Calculations on SrCaTe4 (P4/nbm) with hybrid DFT (HSE06) yield a volume of 33 Å3/atom.
Calculations on BaCuZn2 (R3m) with DFT (r2SCAN) yield a DOS within ~0.2 eV of E_F of 0.548 states/eV per atom, a ⟨v_F⟩ of 5.661 10⁵ m/s and a total energy with respect to the Cmcm structure of 6.71 meV/atom.
Calculations on PdCo2Ge2 (P4/mbm) with vdW-DF-cx yield a DOS within ~0.2 eV of E_F of 0.583 states/eV per atom.
With DFT (r2SCAN), we obtain for Hg2Mg2S3Te (P4mm) a R(589 nm) of 28.82 %, an index of refraction n for 589 nm light of 2.866, an extinction coefficient at 589 nm of 1.077, an index of refraction n for 193 nm light of 2.162 and an extinction coefficient at 193 nm of 1.619.
Experimentally, Al (Fm-3m) has a volume of 16.60 Å³/atom (diffraction). Calculations on Al (Fm-3m) with EAM (force field) yield a volume of 16 Å3/atom.
With DFT (LDA), we obtain for Sc4Ag4Te7Se (R3m) a calculated band gap of 0.5 eV.
Calculations on BeZn3Se2Te2 (Pmm2) with revM11 yield a lowest photon energy hν with α ≥ 10 μm⁻¹ of 7.511 eV, a R(589 nm) of 12.27 %, an index of refraction n for 589 nm light of 2.079, an extinction coefficient at 589 nm of 0.000, an index of refraction n for 193 nm light of 2.496 and an extinction coefficient at 193 nm of 0.000.
With PBEsol+U+SOC, we obtain for BeMnO2 (I-42d) (remark: not the ground state) a magnetization M of 1.2 μ_B/atom.
With hybrid DFT (HSE06), we obtain for AgAlTiSe4 (I-4) (using the AgAlSnSe4 cell parameters) a calculated band gap of 2.0 eV.
With DFT-PBEsol, we obtain for Ag2CaGeS2Se2 (Fmm2) an effective mass of electrons of 0.17 m0.
Calculations on wolframite-type GaTaO4 (P2/c) (+1% biaxial strain in the (010) plane) with hybrid DFT (HSE06) yield an effective mass of electrons of 0.85 m0.
Calculations on Sr6Al2O (Fm-3m) with r²SCAN+rVV10 yield a calculated band gap of 0.0 eV.
Calculations on Ti4O5 (I4/m) (+2% (100) biaxial strain) with DFT (r2SCAN) yield a calculated band gap of 0.0 eV.
With SG4, we obtain for InAl2GaSb3As (Pm) a volume of 29 Å3/atom.
With BEEF-vdW, we obtain for AuSbSe (C2/m) (at 2 GPa) a DOS within ~0.2 eV of E_F of 0.235 states/eV per atom.
With MACE-MPA-0 (machine-learned potential), we obtain for ScTa4Fe5 (P4/mmm) a c44 of 71.43 GPa, an isotropic Poisson ratio (VRH) of 0.313, an isotropic aggregate V_P of 4.836 km/s, a transverse wave speed c_T in a polycrystalline solid of 2.523 km/s and a Debye temperature (elastic) of 345.0 K.